DFT results

Within HSE06 with spin-orbit coupling, wurtzite MgTe is found to have an Eg (HSE06+SOC) of 3.02 eV, a valence-band-edge spin splitting calculated with HSE06 of 0.000 meV, a HSE06 linear spin-splitting constant α_VBM of 0.11 eV Å, a Rashba character of the spin texture around the valence band maximum in HSE06 of 100 %, a HSE06 VB-edge uniaxial spin fraction of 50 % and an overall weight of one spin axis in the VB-edge spin texture with the HSE06 hybrid functional of 50 %. In the lab, MgTe (P63mc) shows a band gap of 3.49 eV (β, wurtzite, direct).
Bi3Te2S (space group P-3m1) was studied in HSE06 with spin-orbit coupling, where its Eg (HSE06+SOC) equals 0.05 eV, its valence-band-edge spin splitting calculated with HSE06 equals 0.000 meV, its HSE06 linear spin-splitting constant α_VBM equals 0.00 eV Å, its Rashba character of the spin texture around the valence band maximum in HSE06 equals 0.00 %, its HSE06 spin splitting at the conduction band minimum equals 0.000 meV and its linear-in-k spin-splitting parameter of the conduction band edge from HSE06 equals 0.00 eV Å.
ZrTi2O6 (space group P1) was studied in HSE06 with spin-orbit coupling, where its Eg (HSE06+SOC) equals 4.38 eV, its valence-band-edge spin splitting calculated with HSE06 equals 0.000 meV, its HSE06 linear spin-splitting constant α_VBM equals 0.01 eV Å, its Rashba character of the spin texture around the valence band maximum in HSE06 equals 0.00 %, its HSE06 spin splitting at the conduction band minimum equals 3 meV and its valley splitting at the valence band maximum (HSE06) equals 0.000 meV.
Within HSE06 with spin-orbit coupling, Cu2ZnGeTe3S (space group Cm) is found to have an Eg (HSE06+SOC) of 0.37 eV, a split-off energy Δ0 at the valence-band maximum in HSE06 of 0.525 eV, a valence-band-edge spin splitting calculated with HSE06 of 65 meV, a HSE06 linear spin-splitting constant α_VBM of 1.01 eV Å, a Rashba character of the spin texture around the valence band maximum in HSE06 of 90 % and a HSE06 VB-edge uniaxial spin fraction of 50 %.
Cs2Sn2ICl5 (space group Amm2) was studied in HSE06 with spin-orbit coupling, where its Eg (HSE06+SOC) equals 1.37 eV, its valence-band-edge spin splitting calculated with HSE06 equals 23 meV, its HSE06 linear spin-splitting constant α_VBM equals 0.89 eV Å, its Rashba character of the spin texture around the valence band maximum in HSE06 equals 94 %, its HSE06 VB-edge uniaxial spin fraction equals 74 % and its overall weight of one spin axis in the VB-edge spin texture with the HSE06 hybrid functional equals 74 %.
HfSnO4 (space group Cmmm) was studied in HSE06 with spin-orbit coupling, where its Eg (HSE06+SOC) equals 4.20 eV, its valence-band-edge spin splitting calculated with HSE06 equals 0.000 meV, its HSE06 linear spin-splitting constant α_VBM equals 0.00 eV Å, its Rashba character of the spin texture around the valence band maximum in HSE06 equals 0.00 %, its HSE06 spin splitting at the conduction band minimum equals 0.000 meV and its linear-in-k spin-splitting parameter of the conduction band edge from HSE06 equals 0.00 eV Å.
BiInS3 (space group P21/m) was studied in HSE06 with spin-orbit coupling, where its Eg (HSE06+SOC) equals 1.39 eV, its valence-band-edge spin splitting calculated with HSE06 equals 0.000 meV, its HSE06 linear spin-splitting constant α_VBM equals 0.00 eV Å, its Rashba character of the spin texture around the valence band maximum in HSE06 equals 0.00 %, its HSE06 spin splitting at the conduction band minimum equals 0.000 meV and its linear-in-k spin-splitting parameter of the conduction band edge from HSE06 equals 0.00 eV Å. Measurements on BiInS3 (Pnma) find a band gap of 1.3 eV (film, 500 nm, optical absorption).
Within HSE06 with spin-orbit coupling, Li3BiTe3 (space group R-3) is found to have an Eg (HSE06+SOC) of 1.35 eV, a valence-band-edge spin splitting calculated with HSE06 of 0.000 meV, a HSE06 linear spin-splitting constant α_VBM of 0.00 eV Å, a Rashba character of the spin texture around the valence band maximum in HSE06 of 0.00 %, a HSE06 spin splitting at the conduction band minimum of 0.000 meV and a linear-in-k spin-splitting parameter of the conduction band edge from HSE06 of 0.00 eV Å.
MgBeTe2 (space group I-42d) was studied in HSE06 with spin-orbit coupling, where its Eg (HSE06+SOC) equals 2.57 eV, its split-off energy Δ0 at the valence-band maximum in HSE06 equals 0.954 eV, its valence-band-edge spin splitting calculated with HSE06 equals 0.000 meV, its HSE06 linear spin-splitting constant α_VBM equals 0.00 eV Å, its Rashba character of the spin texture around the valence band maximum in HSE06 equals 0.00 % and its HSE06 spin splitting at the conduction band minimum equals 0.000 meV.
NaBaIrH6 (space group F-43m) was studied in HSE06 with spin-orbit coupling, where its Eg (HSE06+SOC) equals 4.18 eV, its split-off energy Δ0 at the valence-band maximum in HSE06 equals 0.596 eV, its valence-band-edge spin splitting calculated with HSE06 equals 0.000 meV, its HSE06 linear spin-splitting constant α_VBM equals 0.00 eV Å, its Rashba character of the spin texture around the valence band maximum in HSE06 equals 0.00 % and its HSE06 spin splitting at the conduction band minimum equals 7 meV.
ordered AlSb0.5As0.5 (space group I-42d) was studied in HSE06 with spin-orbit coupling, where its Eg (HSE06+SOC) equals 1.68 eV, its split-off energy Δ0 at the valence-band maximum in HSE06 equals 0.530 eV, its valence-band-edge spin splitting calculated with HSE06 equals 0.000 meV, its HSE06 linear spin-splitting constant α_VBM equals 0.07 eV Å, its Rashba character of the spin texture around the valence band maximum in HSE06 equals 0.00 % and its HSE06 VB-edge uniaxial spin fraction equals 51 %.
Within HSE06 with spin-orbit coupling, Ba3PbSn12O16 (space group P-6) is found to have an Eg (HSE06+SOC) of 2.33 eV, a valence-band-edge spin splitting calculated with HSE06 of 0.000 meV, a HSE06 linear spin-splitting constant α_VBM of 0.01 eV Å, a Rashba character of the spin texture around the valence band maximum in HSE06 of 0.00 %, a HSE06 spin splitting at the conduction band minimum of 0.000 meV and a linear-in-k spin-splitting parameter of the conduction band edge from HSE06 of 0.00 eV Å.